First-principles data

Crystal	Symmetry	System	Theory	Remark	Result	experiment
Ir₂BiO₇	No. 14	-	r2SCAN+rVV10	-	density 9.76 g/cm^3; energy relative to competing phases 58 meV atom⁻¹; atomisation energy per atom 4.67 eV/atom; DOS(EF) 0.35 per eV per atom	-
stishovite (SiO2)	P42/mnm	-	r2SCAN	-	mean atomic volume 8 Å³/atom	volume = 7.77 Å³/atom (diffraction)
Zn₄Ir	No. 15	spin polarization neglected	r2SCAN	-	density 10.95 g/cm^3; atomisation energy per atom 2.85 eV/atom; DOS(EF) 0.333 per eV per atom	-
Cs4TlAgMn2Cl12	Cmmm	-	HSE06	-	theoretical E_gap 0.0 eV	-
SnFe₂Zr₂	No. 127	-	r2SCAN	-	density 7.61 g/cm^3; energy relative to competing phases 160 meV atom⁻¹; atomisation energy per atom 5.02 eV/atom; DOS(EF) 0.54 per eV per atom	-
Au₂NiAs₂	No. 123	-	r2SCAN+rVV10	-	formation enthalpy 0.1 eV/atom	-
ZrOsTe	F-43m	-	r2SCAN	-	density 10.73 g/cm^3; energy relative to competing phases 196 meV atom⁻¹; atomisation energy per atom 5.91 eV/atom	-
HfNi₂BaO₆	No. 6	-	r2SCAN+U	the magnetic order is undecided	maximum atomic magnetic moment μ_max 1.44 μB; μ_0M_s 0.00 T; absolute spin polarisation at the Fermi level 0.00 %; energy of the lowest non-ferromagnetic order relative to the ferromagnetic state -2 meV per magnetic atom	-
MgCaGe₂	No. 12	-	r2SCAN	-	density 3.54 g/cm^3; energy relative to competing phases 156 meV atom⁻¹; atomisation energy per atom 3.27 eV/atom; DOS(EF) 0.15 per eV per atom	-
Au₃Mn₂	No. 139	-	r2SCAN	-	shear modulus of elasticity 34.6 GPa; E-modulus 95.3 GPa	-
W₃HfRb₂O₁₂	No. 166	-	r2SCAN+rVV10	-	net magnetization 0.0 μB/atom	-
manganese(II) oxide (MnO)	No. 194	-	r2SCAN+U	-	theoretical E_gap 1.2 eV	MnO (Fm-3m): band gap = 4.1 eV (powder, O K-edge x-ray emission and absorption)
Mn3Ni24Ge4Sb	Pm-3m	-	r2SCAN	-	formation enthalpy -0.2 eV/atom	-
IrTe2	C2/m	no spin	r2SCAN+rVV10	-	density 10.37 g/cm^3; atomisation energy per atom 4.54 eV/atom; DOS(EF) 0.169 per eV per atom	IrTe2 (P-3m1): density = 10.3 g/cm³ (X-ray density)
MoLiSiO₄	No. 62	double counting: following, bands: r2scan, kelvin: 600	r2SCAN+DMFT at 600 K	-	magnetic-ion character at the poorer band edge in DMFT, set to 0 if gapless or if a wide band determines the gap 85 %	-
ZnVZr	No. 129	-	r2SCAN	-	density 6.85 g/cm^3; energy relative to competing phases 160 meV atom⁻¹; atomisation energy per atom 4.00 eV/atom; DOS(EF) 0.83 per eV per atom	-